MgO (space group Pm-3n)
functional: PBE+D3(BJ)
volume per atom: 15 Å3/atom
lab value: MgO (Fm-3m): volume = 9.28 Å³/atom (77 K, diffraction)

ZnCdTe₂(010) (space group Cm), 8.8 Å thin film
functional: HSE06@PBE
theoretical min. direct gap: 2.293 eV

LuScSi2O7 (space group C2)
functional: GGA-PBEsol
average distance between Sc and its 6 nearest neighbours: 2.116 Å
average distance between Lu and its 6 nearest neighbours: 2.224 Å

zincblende GaN(110) (space group F4̄3m), 11.2 Å thin film
functional: GGA-PBE
EA: 4.3 eV
lab value: GaN (P63mc): electron affinity = 4.1 eV (n-type)

VS₂ (space group P3̄m1), two-dimensional structure, 2-layer-thick film
functional: PBE+D3(BJ)
energy of cleavage: 0.7 J m-2

Li2SnN2 (space group P-3m1), (10-11) surface, 10.1 Å film
functional: GGA-PBEsol
theoretical min. direct gap: 1.455 eV

rock-salt VC (space group Fm-3m)
functional: GGA-PBEsol
volumetric mass density: 5.939 g/cm³
mean nearest-neighbor separation: 2.065 Å
average distance between V and its 6 nearest neighbours: 2.065 Å
lab value: density = 5.77 g/cm³ (face-centred cubic)

Cu₃SbSe₄ (space group Fmm2)
functional: GGA-PBE
volume per atom: 24 Å3/atom
lab value: Cu3SbSe4 (I-42m): volume = 22.59 Å³/atom (diffraction)

MoSnSrO₆ (space group P312)
functional: GGA-PBEsol
unit-cell edge length a: 5.331 Å
lattice constant c: 5.246 Å
volumetric mass density: 5.123 g/cm³
mean nearest-neighbor separation: 2.008 Å
separation of the closest pair of atoms: 1.924 Å

HfTi3N2 (space group Pmn21)
functional: PET-MAD-S 1.6 (machine-learned potential)
ΔH_f: -1.4 eV/atom

BN (space group P6̄m2), two-dimensional structure, 3-layer-thick film
functional: HSE06 hybrid DFT
VBM depth below vacuum: 6.6 eV

AlBN₂ (space group Amm2)
functional: vdW-DF
volume per atom: 12 Å3/atom

Cd₄H₅F₃ (space group P4̄3m)
functional: rSCAN
volume per atom: 12 Å3/atom

AlRu₂Ge (space group P4/mmm)
functional: r2SCAN meta-GGA
remark: doubtful
electronic density of states near the Fermi level (within about 0.4 eV): 0.390 states/eV per atom

HgCd₂S₃ (space group P3m1), neutral vacant S site (site 4 of 6), 36-atom supercell, referenced to the pure elements
functional: GGA-PBE
remark: doubtful: it includes the strain energy of another functional's geometry
E_form: 2.2 eV

Co (space group Fm3̄m)
functional: WC
electronic density of states near the Fermi level (within about 0.4 eV): 1.135 states/eV per atom
spin polarization near E_F: -60.83 %
maximum site-projected spin moment: 1.689 μB
lab value: Co (cubic close-packed (fcc), nanocrystalline, Fm-3m): ordered moment = 1.8 μB (film, 21.6 nm, for Co, 300 K, SQUID magnetometry)

Al₅Ga₂As₇ (space group P1)
functional: GGA-PBEsol
unit-cell edge length a: 5.676 Å
lattice constant b: 6.951 Å
lattice constant c: 8.974 Å

SnGeSTe(010) (space group Cm), 8.4 Å thin film
functional: HSE06@PBE
theoretical min. direct gap: 1.473 eV

ZnCdSe₂(112̄0) (space group R3m), 8.1 Å thin film
functional: PBE+D3(BJ)
VBM depth below vacuum: 5.7 eV

WC-type NbN(112̄0) (space group P6̄m2), 7.4 Å thin film
functional: GGA-PBEsol
E_vac − E_F: 4.1 eV
lab value: NbN (phase not stated): work function = 3.92 eV

Al4P3As (space group R3m), (11-20) surface, 9.8 Å film
functional: DFT-LDA
VBM depth below vacuum: 5.7 eV

rutile HfO2 (space group P42/mnm)
functional: GGA-PBEsol
static dielectric constant: 26
lab value: HfO2 (phase not stated): static permittivity = 25 (gate dielectric)

Ni (space group Fm-3m), (111) surface, 10.0 Å film
functional: EAM (force field)
surface energy σ: 1.4 J m-2
lab value: Ni (Fm-3m): mean surface energy = 1.86 J/m² (in ultra high vacuum or helium)

In3GaTe2Se2 (space group P3m1), Br substituting for Se (next to 3 Ga), 1 in 8
functional: MACE-MPA-0 (machine-learned potential)
remark: doubtful: it includes the strain energy of another functional's geometry
substitution energy E_sub: -0.3 eV